{"formula": "Fe3Ba2O5", "sg": "P2/m", "xc": "PBE+U", "lattice constant a [Å]": 4.136, "lattice constant b [Å]": 3.856, "lattice constant c [Å]": 10.36, "β of the conventional cell [°]": 101.5}
{"formula": "NdRbTe2", "sg": "R-3m", "xc": "DFT-PBEsol", "density [g/cm³]": 5.299, "mean distance to the nearest neighbour [Å]": 3.266, "lattice constant a [Å]": 4.573, "lattice constant c [Å]": 25.17, "mean distance from the Rb site to its 6 nearest neighbours [Å]": 3.625, "observed": "a = 4.598, c = 25.365 Å (diffraction)"}
{"formula": "HfSiC2", "sg": "P3m1", "xc": "DFT-PBEsol", "energy of formation [eV/atom]": -0.1}
{"formula": "NiFeLi2O4", "sg": "I-4m2", "xc": "DFT-PBEsol", "net moment [μB/atom]": 0.4}
{"formula": "Zn5Co7C3", "sg": "Pmma", "xc": "DFT-PBE", "largest spin moment on one atom [μB]": 0.200}
{"formula": "rock-salt CrC", "xc": "DFT-PBE", "elastic Debye temperature [K]": 690.0}
{"formula": "rhombohedral perovskite GaLaO3", "case": "uniaxial [0001] strain of +0.75%", "xc": "DFT-PBE", "calculated smallest direct gap [eV]": 3.471, "observed": "unstrained GaLaO3 (Pnma): band gap 4.4 eV"}
{"formula": "Cd5HgS5Se", "sg": "P31m", "xc": "DFT (r2SCAN)", "shear modulus (Hill average) [GPa]": 16.16, "Young's modulus (Hill average) [GPa]": 44.40, "elastic constant C11 [GPa]": 81.19, "elastic constant C12 [GPa]": 50.28, "elastic constant C13 [GPa]": 42.85}